{"formula": "wüstite (iron(II) oxide)", "case": "+4.5% strain along [111], no Poisson relaxation", "observed": "FeO (Fm-3m): ordered moment 4.03 μB (for Fe, for the composition Fe₀.₉₉O, at 8 K, by neutron diffraction, on a powder)", "xc": "PBE", "density of states within about 0.2 eV of the Fermi level [states/eV per atom]": 0.722, "mean Fermi velocity [10⁵ m/s]": 2.718, "spin polarisation near the Fermi level [%]": -98.96, "largest spin moment on one atom [μB]": 3.747, "energy relative to the unstrained cell [meV/atom]": 14.40, "uniaxial stress, positive in tension [GPa]": 9.665}
{"formula": "CaSrTi2O6", "sg": "Pmm2, no. 25", "xc": "rigid-ion Morse (force field)", "remark": "doubtful", "volume [Å³ per atom]": 11.7}
{"formula": "InAlP2", "sg": "P-6m2, no. 187", "xc": "RPBE", "remark": "doubtful", "density of states within about 0.2 eV of the Fermi level [states/eV per atom]": 0.209}
{"formula": "Cd3ZnS4", "sg": "P3m1, no. 156", "xc": "rev-vdW-DF2", "calculated band gap [eV]": 1.02}
{"formula": "SnCdTe2", "case": "2D form", "xc": "PBE", "remark": "doubtful", "electron affinity [eV]": 3.75}
{"formula": "Ga2Al2Sb3As", "sg": "Fmm2, no. 42", "xc": "PBEsol", "volume [Å³ per atom]": 27.3}
{"formula": "Ta3VO10", "sg": "Amm2", "xc": "PBE", "remark": "doubtful: the cell's symmetry or starting geometry may have kept it from a lower structure", "calculated band gap [eV]": 1.91}
{"formula": "Ta2Si3C5", "sg": "R3m, no. 160", "xc": "PBEsol", "density of states within about 0.2 eV of the Fermi level [states/eV per atom]": 0.204}
{"formula": "WMoS4", "sg": "P-6m2", "case": "+1% uniaxial strain along [11-20]", "xc": "rev-vdW-DF2", "energy relative to the unstrained cell [meV/atom]": 1.096, "uniaxial stress, positive in tension [GPa]": 2.090}
{"formula": "RuIrO4", "sg": "Cmmm, no. 65", "xc": "LDA", "calculated band gap [eV]": 0.00}
{"formula": "VSnS4", "sg": "P-3m1, no. 164", "xc": "r²SCAN+rVV10", "remark": "doubtful: it includes the strain energy of another functional's geometry", "formation energy [eV per atom]": -0.77}
{"formula": "ZrHf3Si4", "sg": "Pm, no. 6", "case": "-2.4% biaxial strain parallel to (001)", "xc": "PET-OMat-S (machine-learned potential)", "volume [Å³ per atom]": 16.8}